First-principles data

formula, space group, case, observed, method, remark, result
AgLu2O2, I4/mmm, -, -, r2SCAN, -, ρ 9.640 g/cm³; mean nearest-neighbour distance 2.400 Å; average nearest-neighbor distance around Lu (CN = 4) 2.183 Å
GaNi2V, P4/mmm, -, -, PET-OMat-S (machine-learned potential), -, "elastic stiffness constant C44 111.6 GPa; Voigt-Reuss-Hill Poisson ratio ν_VRH 0.314; longitudinal wave velocity of the polycrystalline aggregate 5.771 km s⁻¹; speed of sound (shear waves, polycrystal) 3.005 km s⁻¹; Debye characteristic temperature from elastic data 436.1 K"
Mn3CoSn8, P422, -, -, LDA+SOC, -, mean density of states in a window of roughly ±0.4 eV centred on EF 0.818 states/eV per atom; maximum atom-resolved spin moment 3.137 Bohr magnetons; maximum absolute site-resolved orbital moment m_orb 0.045 Bohr magnetons
AgCoSc2, P4/mmm, external pressure of 3 GPa, -, r2SCAN, -, mean density of states in a window of roughly ±0.2 eV centred on EF 0.572 states/eV per atom; mean Fermi speed 4.884 10⁵ m/s; spin polarization near the Fermi level 21.42 %; maximum atom-resolved spin moment 1.318 Bohr magnetons
SnSb2Te4, R-3m, biaxially strained by +2.4% in the (0001) plane, "unstrained SnSb2Te4 (rhombohedral septuple-layer, R-3m): highest zone-centre phonon = 162.4 cm⁻¹ (single crystal, 300 K, Raman)", LDA, without LO-TO splitting, ω_max(Γ) 157 cm-1
hcp Ba, P63/mmc, started as hcp, "Ba (bcc, Im-3m): density = 3.59 g/cm³ (293 K, X-ray diffraction)", PBEsol, -, ρ 3.953 g/cm³; mean nearest-neighbour distance 4.336 Å; cell parameter a 4.338 Å; c 7.078 Å; minimum pair distance r_min around Ba sites 4.336 Å
SrBa5Se2Te4, C2/m, -, -, PBEsol, -, calculated bandgap 1.52 eV
ZnCu2GeSe3Te, Cm, fixed Cu2CdGeSe3Te cell, -, PBEsol, without LO-TO splitting, ω_max(Γ) 231 cm-1